DFT results

## MgCdGeO4 (Pnma), carriers: electrons
HSE06 results
smallest HSE06-calculated vertical energy difference between the electron band and the next band near the CB edge: 1.77 eV
HSE06 minimum same-k energy spacing from the lowest conduction band to the next near the conduction band minimum (up to 5 eV): 1.77 eV

## cobalt aluminum rhodium sulfide Co2AlRh3S8 (R-3m), (11-20) facet
r²SCAN+rVV10 results
surface energy γ: 1.31 J m-2

## Hf3C2Cl2 (R-3m)
r2SCAN results
total magnetic moment per atom: 0.00 μB per atom

## rock-salt YN, temperature: 300
Boltzmann equation in the hybrid HSE06 results
κl,avg (HSE06, T = 300 K): 21.3 W m⁻¹ K⁻¹
HSE06-BTE phonon thermal conductivity at 300 K, minimised over all directions: 21.26 W m⁻¹ K⁻¹
ratio of maximum to minimum directional lattice thermal conductivity at 300 K from the Boltzmann transport equation with HSE06: 1.00
average phonon broadening relative to mode frequency at 300 K from the BTE with the HSE06 hybrid functional: 1.76 %
HSE06 BTE fraction of phonon thermal conductivity arising from intermode tunneling at 300 K: 0.75 %

## lithium vanadium sulfide LiVS2 (P63/mmc)
HSE06 results
calculated band-gap energy: 1.59 eV

## PbVO3 (P21/m)
r²SCAN+U results
mass per unit volume: 6.84 g/cm^3
E_hull (compound itself excluded from the hull): 2 meV atom⁻¹

## NaSc(SeO3)2 (P-3)
HSE06 results
calculated band-gap energy: 5.53 eV
experimental value: NaSc(SeO3)2 (Pnma): optical gap = 5.5 eV (298 K, UV-vis diffuse reflectance)

## tungsten oxide WO3 (P2)
r2SCAN results
bulk elastic modulus: 129 GPa
experimental value: WO3 (P21/c): bulk modulus = 27 GPa

## ordered Ge0.5Si0.5As (Cm)
r2SCAN results
atomic volume: 45.6 Å³/atom

## manganese iron sulfide Mn7Fe2S8 (R-3m)
r2SCAN results
total magnetic moment per atom: 0.00 μB per atom

## BaOsIrB2 (Fdd2)
r2SCAN results
formation energy per atom: -0.40 eV per atom

## Mg3Al8Si3P14 (P1)
PBEsol results
calculated band-gap energy: 1.67 eV

## (OF2)(CF4) (Cmc21)
BSE on r²SCAN results
oxygen K-edge XANES linear dichroic signal: 22.60 Mb
BSE core-exciton binding energy of the first O K-edge peak: 9.9 eV

## Al2SiB2 (Pnma)
HSE06 results
calculated band-gap energy: 0.39 eV

## SnOF2 (C2/c)
HSE06 results
calculated band-gap energy: 3.65 eV

## Pb4Sn2TaAsO13 (Pc), (100) facet
r2SCAN results
surface energy γ: 0.91 J m-2